WC predicts that Nb2Mo3Co3 (No. 38) (remark: doubtful: it includes the strain energy of another functional's geometry) has an energy of formation of 0.2 eV/atom.
PBE+U gives MnCoV4O12 (No. 5) an energy of formation of -2.2 eV/atom.
PBE predicts that In4P2AsSb (Cm) has an energy of formation of -0.2 eV/atom.
r2SCAN predicts that TaCrAlC (No. 164) (external pressure of 5 GPa) has a volume of 12 Å³/atom.
PET-OMAD-S (machine-learned potential) predicts that InGa2P3 (No. 9) has a volume of 22 Å³/atom.
PBE predicts that Ba2NbSnO6 (P4/mmm) (+0.75% biaxial strain in the (001) plane) has a lattice constant a of 4.233 Å, a lattice constant c of 8.441 Å, a density of 6.392 g/cm³, a mean distance to the nearest neighbour of 2.242 Å, a shortest distance from Nb to its first shell of neighbours of 1.958 Å and a longest distance from Nb to its first shell of neighbours of 2.117 Å.
PBEsol gives ordered Mg0.75Zn0.25O (No. 123) a lattice constant a of 2.991 Å, a lattice constant c of 8.447 Å, a density of 4.445 g/cm³, a mean distance to the nearest neighbour of 2.102 Å, a shortest distance from O to its first shell of neighbours of 2.091 Å and a longest distance from O to its first shell of neighbours of 2.132 Å.
PBEsol gives ordered In0.75Ga0.25Sb (No. 8) (remark: doubtful) a shear modulus (Hill average) of 20.30 GPa, a Young's modulus (Hill average) of 52.85 GPa, a Poisson's ratio (Hill average) of 0.302, a Vickers hardness (empirical estimate) of 3.065 GPa, a longitudinal speed of sound in a polycrystal of 3.556 km/s and a transverse speed of sound in a polycrystal of 1.894 km/s.
rigid-ion Morse (force field) predicts that Zr2GeSiO8 (No. 82) (+2.4% uniaxial strain parallel to [110]) has an energy relative to the unstrained cell of 6.377 meV/atom and a uniaxial stress, positive in tension of 8.201 GPa.
MACE-MPA-0 (machine-learned potential) gives FePtPd6 (No. 123) a lowest optical phonon at the zone centre (negative if imaginary) of 95.21 cm⁻¹.
r2SCAN predicts that GeSiN2O (No. 8) ((001)-plane biaxial strain: -1.5%) has a lowest optical phonon at the zone centre (negative if imaginary) of 218.8 cm⁻¹.
PBE predicts that Cd2SeS (P-4m2) has a volume of 28 Å³/atom.
SevenNet-l3i5+D3(BJ) (machine-learned potential) gives wurtzite CdTe (P63mc) (+1% biaxial strain in the (11-20) plane) a volume of 35 Å³/atom. In experiments on unstrained CdTe (F-43m), the volume is 34.01 Å³/atom (diffraction).
PET-OMAD-S (machine-learned potential) gives Sc4AlN5 (R-3m) (-2.4% biaxial strain in the (0001) plane) an energy relative to the unstrained cell of 19.72 meV/atom and a mean in-plane stress, positive in tension of -12.87 GPa.
PBE predicts that NiCu2Al (No. 10) ((001)-plane biaxial strain: +1%) (remark: doubtful) has a strain normal to the (001) plane of -0.673 %.
LAK predicts that Pb2SnTiO6 (No. 25) has a mean electron mass of 0.80 m_e.
LDA gives InAlO3 (No. 194) ((10-10)-plane biaxial strain: -1%) a volume of 11 Å³/atom.
MEAM (force field) predicts that Co3NiAl4 (R3) (-0.5% uniaxial strain along [11-20]) has an energy relative to the unstrained cell of -5.419 meV/atom and a uniaxial stress, positive in tension of 1.258 GPa.
SevenNet-l3i5 (machine-learned potential) predicts that MoCoNiSi6 (No. 107) has a volume of 14 Å³/atom.
LAK gives Hf3NbO8 (Cmmm) a theoretical band gap of 0.0 eV.
LDA predicts that TiO2 (P3221) (-0.75% biaxial strain in the (0001) plane) has a mean electron mass of 1.88 m_e. As measured, unstrained TiO2 (anatase, I41/amd) has an electron mass of 1 m_e (smallest effective mass, slightly oxygen-deficient).
PET-MAD-S 1.6 (machine-learned potential) predicts that hcp zirconium has an elastic constant C44 of 23.00 GPa, a Poisson's ratio (Hill average) of 0.329, a longitudinal speed of sound in a polycrystal of 4.414 km/s, a transverse speed of sound in a polycrystal of 2.228 km/s and an elastic Debye temperature of 259.3 K. Measurements on it find a C44 of 32 GPa (hcp, single crystal, 298 K), a Poisson's ratio of 0.35 (α (hcp), 298 K), a longitudinal speed of sound of 4.648 km/s, a transverse speed of sound of 2.36 km/s and a Debye temperature of 290 K (hexagonal).
PBE predicts that TaC (P63mc) (remark: doubtful: it includes the strain energy of another functional's geometry) has an energy of formation of -0.1 eV/atom. Measurements on TaC (NaCl type, Fm-3m) find a formation enthalpy of -34.2 kcal/mol (298 K).
PBEsol gives a two-dimensional crystal of SnWS4 a density of states within about 0.2 eV of the Fermi level of 0.335 states/eV per atom.